First-principles data

crystal, symmetry, theory, mean atomic volume [A^3/atom], experiment
TiNiCu2, P21/m, PET-OMAD-S (machine-learned potential), 12.2, -
MoB (molybdenum monoboride), "I4_1/amd, No. 141", DFT (PBEsol), 10.2, volume 10.23 Å³/atom (diffraction)
D019 InNi3, -, DFT (PBEsol), 12.5, -
Ga4B3P7, "R3, No. 146", MACE-MPA-0 (machine-learned potential), 16.4, -